Simulation summary

Within r2SCAN+rVV10, NbOCl3 (P4_2/mnm) (under 1.5 GPa) is found to have an average volume per atom of 21.0 A^3/atom. In the lab, NbOCl3 (P42/mnm) at ambient pressure shows a volume of 23.40 Å³/atom (diffraction). Ti2PtZn (P4mm) was studied in GGA-PBE, where its average volume per atom equals 15.8 A^3/atom. Within PBE+D3(BJ), ilmenite-type MgGeO3 (R-3) is found to have a Voigt–Reuss–Hill shear modulus of 94.67 GPa, a polycrystalline Young's modulus (Hill) of 237.8 GPa, an elastic stiffness coefficient c11 of 335.4 GPa, an elastic stiffness coefficient c12 of 125.4 GPa and an elastic stiffness coefficient c13 of 72.33 GPa. wurtzite AlN (-0.5% strain applied along the [0001] axis) was studied in PBEsol+D3(BJ), where its calculated direct gap E_g,dir equals 4.181 eV. Experiment gives unstrained AlN (adamantine, P63mc) a band gap of 6.2 eV (300 K). Zn2InAl3O8 (Cm) (+1% strain applied along the [100] axis) was studied in GGA-PBE, where its maximum first-shell O–neighbour separation r_max equals 2.229 Å and its average lateral strain equals -0.266 %. Within GGA-PBEsol, RhCo2Ag (P3m1) is found to have a density of states within about 0.2 eV of the Fermi energy of 0.784 states/eV per atom, a Fermi velocity averaged over the Fermi surface of 3.755 10⁵ m/s, a spin polarisation near the Fermi level of -24.08 % and a maximum local spin moment of 1.815 Bohr magnetons. Within GGA-PBEsol, ordered Sn0.125Ge0.875 (Cm) (under biaxial strain of +2% in the (001) plane) is found to have a density of states within about 0.2 eV of the Fermi energy of 0.047 states/eV per atom, a strain energy of 6.815 meV per atom and a direction-averaged in-plane stress σ_ip (positive for tension) of 2.317 GPa. Sc2CS (P3m1) (under biaxial strain of -0.75% in the (0001) plane) was studied in PET-OMat-S (machine-learned potential), where its strain energy equals 0.774 meV per atom and its direction-averaged in-plane stress σ_ip (positive for tension) equals -0.821 GPa. Within GGA-PBE, ordered Hf0.5Zr0.5N (P4/nmm) is found to have an elastic stiffness coefficient c33 of 542.1 GPa, an elastic stiffness coefficient c44 of 118.2 GPa, a Poisson's ratio (Voigt–Reuss–Hill average) of 0.251, a longitudinal acoustic velocity (polycrystalline average) of 6.671 km/s, a polycrystalline transverse sound velocity of 3.847 km/s and a θ_D^el of 556.3 K. AgI (F-43m) was studied in GFN1-xTB (tight binding), where its average volume per atom equals 36.0 A^3/atom. When it is measured, the volume is 34.31 Å³/atom (diffraction). alpha-NaH2N (Fddd) (+4.5% strain applied along the [001] axis) was studied in GGA-PBEsol, where its static dielectric constant κ equals 5.3. CoPt2NiSi4 (Pm) (under biaxial strain of +4.5% in the (001) plane) was studied in GGA-PBE, where its calculated band-gap energy equals 0.00 eV. InGaSSe (P-6m2) (-2% strain applied along the [1-100] axis) was studied in PBE+D3(BJ), where its strain energy equals 2.385 meV per atom and its uniaxial stress (+ tensile, − compressive) equals -1.472 GPa. Hf5CN4 (R-3m) (under biaxial strain of +1.5% in the (0001) plane) was studied in GGA-PBE, where its density of states within about 0.2 eV of the Fermi energy equals 0.285 states/eV per atom, its strain energy equals 8.399 meV per atom and its direction-averaged in-plane stress σ_ip (positive for tension) equals 7.444 GPa. Within GGA-PBE, a freestanding sheet of Hf3ZrSe4Te4 is found to have an a-axis length of 7.739 Å, a mean distance to the closest neighbouring atom of 2.755 Å and a vertical distance between the top and bottom atoms of 3.354 Å. LaLuSe3 (C2/m) was studied in MACE-MPA-0 (machine-learned potential) (remark: doubtful: it relaxed to a cell whose proportions differ from the given one's by over 8%; without LO-TO splitting), where its highest optical phonon frequency at Γ equals 181 cm⁻¹. Tm3Fe7C2 (P63/mmc) was studied in GGA-PBE (remark: 4f levels left out), where its calculated band gap on the k-point mesh, which may exceed the true gap (0 if below 0.1 eV) equals 0.00 eV. CaPbHf2O6 (Amm2) (under 2.5 GPa) was studied in MACE-MPA-0 (machine-learned potential), where its average volume per atom equals 13.6 A^3/atom. Within GGA-PBEsol, MgCdSn2O6 (R3) is found to have a calculated direct gap E_g,dir of 1.810 eV. zinc-blende GaN (F-43m) was studied in HSE06 hybrid DFT, where its calculated direct gap E_g,dir equals 2.792 eV. As measured, GaN (F-43m) has a band gap of 3.3 eV (zincblende, extrapolated to 0 K). Within GGA-PBEsol, K3TaNb2O9 (Cm) (under biaxial strain of -1% in the (100) plane) is found to have a maximum first-shell O–neighbour separation r_max of 2.115 Å and a lattice strain Δd/d_0 of the (100) planes of 0.786 %. Within PET-OMat-S (machine-learned potential), rock-salt SnSe (Fm-3m) is found to have an average volume per atom of 27.8 A^3/atom. Experimentally, SnSe (Fm-3m) has a volume of 27.27 Å³/atom (diffraction). CoBr2 (C2/m) was studied in rev-vdW-DF2, where its mean Co-site bond distance (CN = 4) equals 2.544 Å. Within r2SCANh, ordered Sc0.5In0.5N (Pm) is found to have a calculated band-gap energy of 2.62 eV. Cs2NaBiI6 (P4/mmm) (ordering with P4/mmm symmetry, 67% of pairs unlike) was studied in PET-OMat-S (machine-learned potential), where its energy relative to the Fm-3m ordering equals 24.67 meV per atom. InAl6Sb7 (R3m) was studied in GGA-PBE, where its hole effective mass (harmonic mean over directions) equals 0.176 m_0. Within DFT-LDA, CdI2-type SnSe2 is found to have a calculated direct gap E_g,dir of 0.701 eV. In experiments on it, the smallest direct gap is 1.62 eV (CdI2 type (C6), direct transition, optical absorption). A freestanding sheet of Hf3S4Se2 (uniaxial strain of +1% in the sheet plane, transverse to the shortest primitive vector, no Poisson relaxation) was studied in SevenNet-0 (machine-learned potential), where its strain energy equals 0.737 meV per atom and its uniaxial stress as force per unit width (positive for tension) equals 0.599 N/m. α-Fe was studied in SevenNet-0 (machine-learned potential), where its Voigt–Reuss–Hill shear modulus equals 55.55 GPa, its polycrystalline Young's modulus (Hill) equals 139.6 GPa, its elastic stiffness coefficient c11 equals 120.8 GPa, its elastic stiffness coefficient c12 equals 83.13 GPa and its elastic stiffness coefficient c44 equals 110.1 GPa. Experimentally, it has a shear modulus of 81.4 GPa (polycrystal, 293 K, soft), a Young's modulus of 200 GPa (bcc, 298 K), a C11 of 237 GPa (α, bcc, single crystal, 298 K), a C12 of 146 GPa (single crystal, derived from measured Young's and shear moduli) and a C44 of 112 GPa (α, single crystal, 293 K, ultrasonic). Cu2Ga2SSe3 (P3m1) was studied in HSEsol, where its calculated band-gap energy equals 0.00 eV. When CuGaS0.5Se1.5 (alloy, I-42d) is measured, the band gap is 1.87 eV (experimental value quoted from Samanta). Within GGA-PBEsol, VNbO4 (P21) (+3% uniaxial strain along [100]) is found to have a density of states within about 0.4 eV of the Fermi energy of 0.441 states/eV per atom, a spin polarisation near the Fermi level of 72.71 %, a maximum local spin moment of 1.630 Bohr magnetons, a strain energy of 5.301 meV per atom and a uniaxial stress (+ tensile, − compressive) of 5.544 GPa. Within GGA-PBE, FeS (P4/nmm) (under 2 GPa) (remark: doubtful) is found to have a density of states within about 0.2 eV of the Fermi energy of 0.542 states/eV per atom and a Fermi velocity averaged over the Fermi surface of 3.078 10⁵ m/s.